Simulation summary

formula  symmetry  method  remark  result  experiment
B2 RuGa  Pm-3m  PBE  -  site-resolved spin magnetic moment of Ru 0.00 μB  -
Cs2Cd3Te4  No. 72  optB88-vdW  -  V/N 38.7 Å³/atom  volume = 37.08 Å³/atom (diffraction)
chalcopyrite CuGaS2  No. 122  RPBE, under hydrostatic pressure  -  bulk modulus 66 GPa  bulk modulus = 97 GPa
ErPO4  No. 141  revPBE  -  lattice parameter along the a axis 6.984 Å; lattice parameter c 6.036 Å  a = 6.863, c = 6.007 Å (zircon)
NbCo3  No. 186  vdW-DF-cx  -  site-resolved spin magnetic moment of Nb 0.19 μB; site-resolved spin magnetic moment of Co 1.36 μB  -
HgF  No. 139  PET-MAD (a learned potential that was trained on r2SCAN), at its own relaxed structure and not DFT's  -  V/N 18.7 Å³/atom  volume = 18.25 Å³/atom (diffraction)
CaB4O7  No. 14  RPBE  -  V/N 10.8 Å³/atom  -
FeSi-type CrSi  -  SCAN  -  formation energy -0.17 eV per atom  formation enthalpy = -60.41 kJ/mol (298.15 K)
Li2O  Fm-3m  r2SCAN  -  lattice parameter along the a axis 4.573 Å  a = 4.612 Å (diffraction)
uvarovite (Ca3Cr2Si3O12)  -  r2SCAN+D3  -  V/N 10.7 Å³/atom  volume = 10.79 Å³/atom (diffraction)
B1 BaSe  -  BLYP  -  formation energy -2.18 eV per atom  formation enthalpy = -364 kJ/mol (cubic)
paraelectric SbSI  -  BEEF-vdW  -  calculated band gap Eg 1.72 eV  band gap = 1.89 eV (paraelectric orthorhombic Pnma, single crystal, 300 K, optical absorption spectroscopy)
Ag  Fm-3m  HSE06  -  C33 105 GPa  -
B1 PbS  -  PBE0  of the electrons alone, at long wavelengths  RI 3.54; optical birefringence 0.000  refractive index = 4.1 (bulk)
chalcopyrite ZnGeP2  No. 122  PBE0  -  V/N 20.1 Å³/atom  volume = 20.05 Å³/atom (diffraction)
Sn2P2S6  Pc  HSE06+D3  -  V/N 21.8 Å³/atom  volume = 22.86 Å³/atom (diffraction)